First-principles data

Crystal	Space group	Theory	Formation energy per atom [eV/atom]	experiment
NaOH	Pbcm	r2SCAN+D4	-1.49	NaOH (Cmcm): formation enthalpy = -1.471 eV/atom (powder, 298.15 K, solution calorimetry in water)
Mg3B5C	Amm2	PET-OMAD-S (machine-learned potential)	-0.13	-
CdGe2SnTe5	P3m1	rev-vdW-DF2	-0.13	-
SiTi	I-4m2	PBE	-0.29	SiTi (Pnma): formation enthalpy = -143 kJ/mol (mass spectrometry)